Lattice constant a: calculated and measured

Cu3AsSe4 (I-42m): calculated: PBEsol 5.538 Å; PBE 5.638 Å; LDA 5.483 Å; r2SCAN 5.566 Å | lab: 5.57 Å (298 K)
B4Si (R-3m): calculated: r2SCAN 6.217 Å; LDA 6.136 Å | lab: 6.35 Å (rhombohedral, B4C type, hexagonal axes); 6.33 Å
AlB2-type WB2 (P6/mmm): calculated: PBE 3.021 Å; PBEsol 3.013 Å; r2SCAN 3.006 Å | lab: 3.02 Å (AlB2 type)
matlockite-type PbBrF: calculated: HSE06+D3 4.151 Å; PBE0 4.163 Å; SCAN 4.163 Å; HSE06 4.152 Å; PBE 4.156 Å; LDA 4.102 Å; PBEsol 4.145 Å; r2SCANh 4.173 Å | lab: 4.18 Å; 4.188 Å (tetragonal)